DFT results

compound & space group & case & method & result & expt. \\
\hline
W$_{4}$Mo$_{3}$ intermetallic & Fmm2, orthorhombic & - & PBEsol & lattice constant a 3.145 Å; lattice constant b 4.451 Å; lattice constant c 31.14 Å; density 15.59 g/cm³; mean distance to the nearest neighbour 2.720 Å; shortest distance from Mo to its first shell of neighbours 2.713 Å & - \\
indium yttrium aluminum nitride (In$_{2}$YAlN$_{4}$) & P3m1, trigonal & +2.25% biaxial strain in the (0001) plane & PBE & lattice constant a 3.607 Å; lattice constant c 11.08 Å; density 5.343 g/cm³; mean distance to the nearest neighbour 2.101 Å; shortest distance from In to its first shell of neighbours 2.184 Å; longest distance from In to its first shell of neighbours 2.217 Å & - \\
ordered Mg$_{0.8}$Zn$_{0.2}$O & I4/m, tetragonal & -1% biaxial strain in the (001) plane & PBEsol & lattice constant a 6.612 Å; lattice constant c 4.252 Å; density 4.334 g/cm³; mean distance to the nearest neighbour 2.080 Å; shortest distance from Zn to its first shell of neighbours 2.121 Å; longest distance from Zn to its first shell of neighbours 2.126 Å & - \\
Ta2ZnSn & Pmmm & -0.8% biaxial strain in the (001) plane & PBE & lattice constant a 2.892 Å; lattice constant b 4.291 Å; lattice constant c 5.794 Å; density 12.61 g/cm³; mean distance to the nearest neighbour 2.838 Å; shortest distance from Ta to its first shell of neighbours 2.784 Å & - \\
potassium manganese nickel oxide (K$_{3}$MnNiO$_{4}$) & Cmcm, orthorhombic & - & PBE+U & lattice constant a 6.236 Å; lattice constant b 9.195 Å; lattice constant c 10.99 Å & - \\
niobium tungsten sulfide (NbWS$_{4}$) & P$\bar{6}$m2, hexagonal & at 1 GPa & PBE+D3(BJ) & lattice constant a 3.213 Å; lattice constant c 11.86 Å; density 6.343 g/cm³; mean distance to the nearest neighbour 2.431 Å; mean distance from the Nb site to its 6 nearest neighbours 2.445 Å & - \\
PdAu & R-3m & -0.5% biaxial strain in the (0001) plane & PBEsol & lattice constant a 2.803 Å; lattice constant c 13.79 Å; density 16.10 g/cm³; mean distance to the nearest neighbour 2.803 Å; shortest distance from Au to its first shell of neighbours 2.803 Å; longest distance from Au to its first shell of neighbours 2.812 Å & - \\
SiSe$_{2}$ & Ibam, orthorhombic & - & PBE+D3(BJ) & lattice constant a 5.867 Å; lattice constant b 9.458 Å; lattice constant c 5.843 Å; density 3.811 g/cm³; mean distance to the nearest neighbour 2.297 Å & a = 5.998 Å (structure determination, on the paper's own axes), density = 3.65 g/cm³ \\